DFT results

According to SevenNet-0 (machine-learned potential), SnHfSi2Se8 (Pmmm) (remark: doubtful: it relaxed to a cell whose proportions differ from the given one's by over 8%; without LO-TO splitting) has a highest zone-center phonon frequency of 425 cm-1. At the DFT (r2SCAN) level, trigonal Ag2PtF6 (P-3m1, trigonal) (remark: without LO-TO splitting) shows a highest zone-center phonon frequency of 574 cm-1. At the SevenNet-l3i5 (machine-learned potential) level, trigonal MgSnZn2O4 (P3m1, trigonal) (remark: without LO-TO splitting) shows a highest zone-center phonon frequency of 545 cm-1. According to MACE-MPA-0 (machine-learned potential), Na2TaNbO6 (Amm2) (remark: without LO-TO splitting) has a highest zone-center phonon frequency of 883 cm-1. At the DFT-PBE level, rhombohedral AgLaO2 (R-3m, rhombohedral) (remark: without LO-TO splitting) shows a highest zone-center phonon frequency of 388 cm-1. According to vdW-DF-C09, B2 MgAg (Pm-3m, cubic) (-0.75% biaxial strain parallel to (111)) (remark: without LO-TO splitting) has a highest zone-center phonon frequency of 233 cm-1. According to MACE-MPA-0 (machine-learned potential), tetragonal HfNb2O6 (I4/mmm, tetragonal) (remark: without LO-TO splitting) has a highest zone-center phonon frequency of 610 cm-1. At the DFT-PBE level, orthorhombic Li2BiNbO6 (Amm2, orthorhombic) (remark: without LO-TO splitting) shows a highest zone-center phonon frequency of 843 cm-1. According to SevenNet-l3i5 (machine-learned potential), cubic Fe2RuZn (Fm-3m, cubic) (remark: without LO-TO splitting) has a highest zone-center phonon frequency of 187 cm-1. According to r2SCAN+D3(BJ), CdCl2 (P-3m1) (remark: without LO-TO splitting) has a highest zone-center phonon frequency of 231 cm-1. At the MACE-MPA-0 (machine-learned potential) level, a sheet of WSe2 (remark: without LO-TO splitting) shows a highest zone-center phonon frequency of 296 cm-1. At the DFT (LDA) level, zinc-blende GaN (F-43m) (remark: without LO-TO splitting) shows a highest zone-center phonon frequency of 552 cm-1. As measured, GaN (F-43m) has a highest zone-centre phonon of 552 cm⁻¹. At the DFT-PBEsol level, hexagonal NiPd (P-6m2, hexagonal) (remark: without LO-TO splitting) shows a highest zone-center phonon frequency of 262 cm-1. At the DFT-PBEsol level, ScAlN2 (P-6m2) (on the lattice of InAlN2) (remark: without LO-TO splitting) shows a highest zone-center phonon frequency of 623 cm-1. At the DFT (LDA) level, hexagonal tungsten(IV) sulfide (P6_3/mmc, hexagonal) (remark: without LO-TO splitting) shows a highest zone-center phonon frequency of 441 cm-1. As measured, it has a highest zone-centre phonon of 438.3 cm⁻¹ (powder, 300 K, infrared reflectance). According to GFN1-xTB (tight binding), orthorhombic ordered AlAs0.875Sb0.125 (Pmm2, orthorhombic) (remark: without LO-TO splitting) has a highest zone-center phonon frequency of 379 cm-1.